[rVV10] PtZrHfS₆ (space group P3m1), +2.25% biaxial strain in the (0001) plane (remark: without LO-TO splitting): highest optical phonon frequency at Γ = 318 cm^-1
[r2SCAN+D3(BJ)] TiSe2 (space group P63mc) (remark: without LO-TO splitting): highest optical phonon frequency at Γ = 319 cm^-1
[PET-OMat-S (machine-learned potential)] GaIn₄PAs₄ (space group Imm2), -2.4% uniaxial strain along [010], other dimensions held (remark: without LO-TO splitting): highest optical phonon frequency at Γ = 307 cm^-1
[rVV10] PtTe (space group R3̄m), +1.2% uniaxial strain along [1-100] (remark: without LO-TO splitting): highest optical phonon frequency at Γ = 161 cm^-1; vs observed: PtTe (R-3m): highest zone-centre phonon = 185.1 cm⁻¹ (film, Raman)
[MACE-MPA-0+D3(BJ) (machine-learned potential)] Hg3ZnTe4 (space group Amm2) (remark: without LO-TO splitting): highest optical phonon frequency at Γ = 159 cm^-1
[HISS] CuBa₂Se₃ (space group Immm) (remark: without LO-TO splitting): highest optical phonon frequency at Γ = 232 cm^-1
[DFT-PBEsol] AgTaTiC (space group R3m) (remark: without LO-TO splitting): highest optical phonon frequency at Γ = 687 cm^-1
[DFT-HSE06] Fe₃Ti₂P₂ (space group R3m) (remark: without LO-TO splitting): highest optical phonon frequency at Γ = 401 cm^-1
[DFT-HSE06] RbTlGe2Cl6 (space group R3) (remark: without LO-TO splitting): highest optical phonon frequency at Γ = 311 cm^-1
[rVV10] Ti₂S₂SeTe (space group P3m1) (remark: without LO-TO splitting): highest optical phonon frequency at Γ = 342 cm^-1
[DFT-PBEsol] Sr₆SiGeO₂ (space group Imm2), at 0.5 GPa (remark: without LO-TO splitting): highest optical phonon frequency at Γ = 350 cm^-1
[DFT-r2SCAN] Rb2TeBr3Cl3 (space group Cm) (remark: without LO-TO splitting): highest optical phonon frequency at Γ = 260 cm^-1